Simulation summary

Experimentally, C12H6Se6 (C2/c) at ambient pressure has a volume of 16.01 Å³/atom (295 K, diffraction). Within HSE06+D3(BJ), C12H6Se6 (space group C2/c) (at p = 2 GPa) (remark: doubtful: the cell isn't fully relaxed) is found to have a volume of 13.0 Å³/atom.

Within DFT (r2SCAN), Co3Ag4Cu intermetallic (space group P2/m) ((001) biaxial strain, ε = +1.5%) is found to have a density of states within about 0.2 eV of the Fermi level of 0.519 states/eV per atom, a spin polarisation near the Fermi level of -50.18 % and a largest spin moment on one atom of 2.048 μB.